Compound & Space group & System & Method & Remark & Result & experiment \\
\hline
NiRuSi4(100) surface & C2/m, no. 12 & 18.6 Å thick film & PBEsol & - & work function 5.04 eV & - \\
Ti2TaVGe2Si6 & C2 & - & PBEsol & - & mean nearest-neighbour (NN) distance of vanadium for a coordination number of 10 2.642 Å; mean nearest-neighbour (NN) distance of tantalum for a coordination number of 10 2.702 Å & - \\
body-centered tetragonal In & - & - & PET-OMAD-S (machine-learned potential) & doubtful & C44 13.24 GPa; Poisson's ratio (Hill) 0.436; v_L (polycrystal) 2.574 km s⁻¹; polycrystalline transverse sound velocity 0.865 km s⁻¹; Debye temperature from elastic constants 99.42 K & C44 = 6.51 GPa (tetragonal, single crystal, 300 K, adiabatic), Poisson's ratio = 0.455 (A6 (tetragonal)), longitudinal speed of sound = 2460 m/s (tetragonal, 293 K), transverse speed of sound = 0.91 km/s, Debye temperature = 108 K (compiled low-temperature limit) \\
PdPtGeSi & Pmc21, no. 26 & neutral palladium vacancy (V_Pd), 32 atoms per supercell & r2SCAN & - & density of states within about 0.4 eV of the Fermi energy 0.261 states/eV per atom & - \\